DFT results

HSEsol run on SnSe (Pm3̄m) finished: net spin moment = 0.00 Bohr magnetons per atom
r²SCAN run on Ta₆Fe₂Ni (I4/mcm) finished: shear modulus = 68 GPa, elastic modulus = 184 GPa
PBE run on YPt₄Zn₈ (I4/mmm) finished: net spin moment = 0.00 Bohr magnetons per atom
r²SCAN run on K₃Cu₂Mn₂F₁₂ (C2/m) finished: net spin moment = 0.37 Bohr magnetons per atom
r²SCAN run on K₂HfZr₃O₉ (R3m) finished: net spin moment = 0.00 Bohr magnetons per atom
r²SCAN run on Ge₅As₄ (C2/m) finished: shear modulus = 18 GPa, elastic modulus = 43 GPa
r²SCAN run on RbCuF₄ (I4/mcm) finished: computed Eg^dir = 1.26 eV
r²SCAN run on Mn₂CoGa (P4₁22) finished: density ρ = 7.57 g cm⁻³, formation energy ΔEcp relative to the most competing phases = 77 meV per atom, cohesive energy (E_coh) = 3.64 eV per atom, DOS at EF = 0.52 per eV per atom
PBE run on SrAg4As2 (R-3m) finished: formation energy = -0.32 eV per atom
r²SCAN run on Li₂PdO₂ (Immm) finished: computed Eg^dir = 2.15 eV
r²SCAN run on Sc₂Os₅B₄ (Pbam) finished: net spin moment = 0.00 Bohr magnetons per atom
r²SCAN run on CdInAlTe₄ (I4̄), (1 0 0) slab finished: semilocal IP = 6.09 eV, semilocal electron affinity χ = E_vac − EC = 4.25 eV
PBE run on CsAlF₄ (I4₁/a) finished: atomic volume = 21.3 A^3/atom; vs measured: CsAlF4 (P-62m): volume = 16.12 Å³/atom (diffraction)
PBE run on MnCrO4 (Cmcm) finished: largest local moment = 3.48 μB, magnetization = 0.00 T, magnitude of the spin polarisation P at the Fermi energy = 0.0 %, min(E_non-FM) − EFM = -54 meV per magnetic atom; vs measured: Mn0.5Cr0.5O2 (alloy, orthorhombically distorted rutile, CaCl2 type, Pnnm): saturation moment per atom = 0.107 μB
r²SCAN run on KCo₂As₂ (I4/mmm) finished: computed energy gap = 0.00 eV; vs measured: band gap = 0 eV (a metal, no gap)
r2SCAN+U+rVV10 run on MnWBr₄ (C2) finished: atomic volume = 29.4 A^3/atom